Computed values

[PBEsol] tetragonal UIr2Si2 in I4/mmm, no. 139: total magnetic moment per atom = 0.00 μB/atom
[HSE06+D3] Cd2Al2Se3Te2 in P-3m1, -1.5% biaxial strain in the (0001) plane: lattice parameter along the a axis = 4.050 Å, lattice parameter c = 16.96 Å, D_calc = 5.315 g/cc, mean nearest-neighbour (NN) spacing = 2.535 Å, shortest bond length from Al to its first coordination sphere = 2.292 Å, longest Al bond length in the first coordination shell = 2.292 Å
[PET-OMat-S (machine-learned potential)] rhombohedral Sn3Cd4S3Se4 in R3m, no. 160 (remark: without LO-TO splitting): top zone-centre optical mode = 219 cm⁻¹
[r2SCAN+rVV10] trigonal InGeTe3 in P-31m, no. 162: computed band gap = 0.72 eV
[PBEsol] orthorhombic MnPdP in Pmmn, no. 59, spins parallel: total magnetic moment per atom = 0.62 μB/atom
[PBEsol] cubic indium digermanate in Fd-3m, no. 227, +1.5% biaxial strain in the (111) plane (remark: doubtful): direction-averaged hole mass mh (harmonic mean) = 1.843 m_0
[r2SCAN+D3(BJ)] Bi3AsS2Te4 in R3m: direction-averaged hole mass mh (harmonic mean) = 0.494 m_0
[r2SCAN+D3(BJ)] monoclinic vanadium trifluoride in C2/m, no. 12: D_calc = 3.411 g/cc, mean nearest-neighbour (NN) spacing = 1.906 Å, lattice parameter along the a axis = 5.389 Å, length of lattice vector b = 8.854 Å, lattice parameter c = 4.788 Å, conventional-cell β = 113.1 degrees [lab value: VF3 (rhombohedral, R-3c): density 3360 kg/m³]
[PBE+U] NaCdVO4 in Cmcm: atomic volume = 14.1 Å3/atom [lab value: volume 13.19 Å³/atom (diffraction)]
[vdW-DF-C09] In5Ga3Te4Se4 in P3m1, at 4 GPa (remark: doubtful: the gap is so narrow that the bands may be crossed or inverted): computed band gap = 0.07 eV
[TASK] triclinic PtS2Cl6 in P-1, no. 2, at 4 GPa: me* = 0.71 m_0
[LDA] BaHfSb2O8 in C2/m, -1.5% biaxial strain in the (001) plane (remark: doubtful): direction-averaged hole mass mh (harmonic mean) = 2.856 m_0